According to HSE06+D3, CuC2N3 (Cmcm, No. 63) (under biaxial strain of +1% in the (010) plane) has a mean atomic volume of 14.6 Å³ per atom.
At the OFR2 level, Pt2AuZn3 (P4/mmm) shows a mean atomic volume of 14.5 Å³ per atom.
According to r²SCAN, CaCu2Sn (P4/mmm, No. 123) has a mean atomic volume of 19.0 Å³ per atom.
At the LDA level, 4H-SnS2 (P63mc) shows a mean atomic volume of 21.7 Å³ per atom.
According to PET-OMat-S (machine-learned potential), Nb7Ir (I4/mmm, No. 139) has a mean atomic volume of 17.7 Å³ per atom.
According to PBEsol, ordered In0.25Ga0.25Al0.5P0.75Sb0.25 (Cm, No. 8) has a mean atomic volume of 23.4 Å³ per atom.
According to PET-MAD-S 1.6 (machine-learned potential), CaRhAl (P-62m, No. 189) has a mean atomic volume of 18.9 Å³ per atom.
According to PBEsol, ordered W2Si0.25Ge0.75 (P422, No. 89) has a mean atomic volume of 14.9 Å³ per atom.
At the SCAN+rVV10 level, AcHgO6I (P312, No. 149) shows a mean atomic volume of 15.5 Å³ per atom.
According to r²SCAN, ordered Cd0.2Zn0.8S0.8Te0.2 (R3m, No. 160) has a mean atomic volume of 22.4 Å³ per atom.
According to r²SCAN, AlB2N3 (Imm2, No. 44) (under 4 GPa) has a mean atomic volume of 7.2 Å³ per atom.
At the GFN1-xTB (tight binding) level, GaAl3SbAs3 (R3m) (-3.6% uniaxial strain along [1-100]) shows a mean atomic volume of 22.8 Å³ per atom.
According to PET-MAD-S 1.6 (machine-learned potential), LiYTe2 (P3m1, No. 156) has a mean atomic volume of 31.5 Å³ per atom.
According to OFR2, CaNbO3 (I4/mcm, No. 140) has a mean atomic volume of 12.2 Å³ per atom.
According to PBEsol, CuGaSn2O6 (R3) has a mean atomic volume of 11.3 Å³ per atom.
According to PBEsol, MgCuNiAl (F-43m, No. 216) has a mean atomic volume of 13.1 Å³ per atom.
At the PBEsol level, Ag3BiSe4 (P-43m) shows a mean atomic volume of 27.3 Å³ per atom.
At the HSE06 level, Zr2Se (P-3m1, No. 164) shows a mean atomic volume of 21.7 Å³ per atom. In experiments on Zr2Se (Pnnm), the volume is 19.91 Å³/atom (diffraction).
According to r²SCAN, Rb2AgAuSe2 (P-6m2, No. 187) has a mean atomic volume of 29.6 Å³ per atom.
At the r²SCAN level, InBiS2 (P2/c, No. 13) shows a mean atomic volume of 25.8 Å³ per atom.
At the r²SCAN level, ZnSiPSb (Cc, No. 9) shows a mean atomic volume of 22.8 Å³ per atom.
According to PBEsol, InHCl (I4/mmm, No. 139) has a mean atomic volume of 24.6 Å³ per atom.
According to rVV10, ICl3 (P-1, No. 2) has a mean atomic volume of 29.8 Å³ per atom. In experiments on it, the volume is 29.24 Å³/atom (123 K, diffraction).
According to AM05, Cs2NaCdF6 (Fm-3m, No. 225) (under biaxial strain of +3.6% in the (001) plane) has a mean atomic volume of 18.6 Å³ per atom.